DFT results

Crystal; Symmetry; Case; Method; Remark; Result; experiment
rock-salt lead(II) telluride; Fm3̄m, cubic; -; DFT (r2SCAN); -; V/N 34.9 Å^3/atom; volume 33.36 Å³/atom (120 K, diffraction)
monoclinic ordered GeS₀.₂₅Se₀.₇₅; Pm, monoclinic; point defect I_{S} (site 1 of 2), 1 in 4; DFT-LDA; -; "calculated width of the largest electronic gap close to EF 0.651 eV; calculated ε(lowest unoccupied) − ε(highest occupied) 0.000 eV"; GeS0.25Se0.75 (alloy, Pnma): band gap 1.27 eV (nanostructure, diffuse reflectance)
Ba4In4AsP3; Pm; -; rMS-RPBEl; doubtful: it includes the strain energy of another functional's geometry; enthalpy of mixing ΔH_mix from the Pnma end members BaInP and BaInAs 1.331 meV/atom; -
In2Ga3AsSb4; Imm2; (100) surface, 8.7 Å film; PET-OMAD-S (machine-learned potential); -; surface energy per unit area 0.45 J/m2; -